Simulation summary

| Compound | Space group | System | Method | Remark | Electron-phonon resistivity at 300 K [uOhm cm] | expt. |
|---|---|---|---|---|---|---|
| CTaW | R3m, no. 160 | - | PBEsol | - | 18 | - |
| CsCl-type AuMg | - | - | PBEsol | - | 6 | - |
| CsCl-type MgY | - | - | r2SCAN | - | 31 | - |
| tetragonal diplatinum silicide | - | under biaxial strain of +1.5% in the (001) plane | PBEsol | - | 5 | Pt2Si (I4/mmm): resistivity = 35.2 μΩ cm (film, 295 K, four-point probe) |
| AgIn | P-6m2, no. 187 | - | r2SCAN | - | 13 | - |
| cubic lanthanum dihydride | - | - | r2SCAN | doubtful | 22 | resistivity = 30 μΩ cm (295 K) |
| CrB-type calcium monosilicide | Cmcm, no. 63 | - | PBEsol | - | 32 | resistivity = 61.8 μΩ cm (CrB type, 300 K, four-point van der Pauw) |
| AuCu3-type In3Y | Pm-3m, no. 221 | under biaxial strain of +1% in the (001) plane | r2SCAN | - | 14 | unstrained In3Y (Pm-3m): resistivity = 8 μΩ cm (single crystal, 295 K, four-wire resistance) |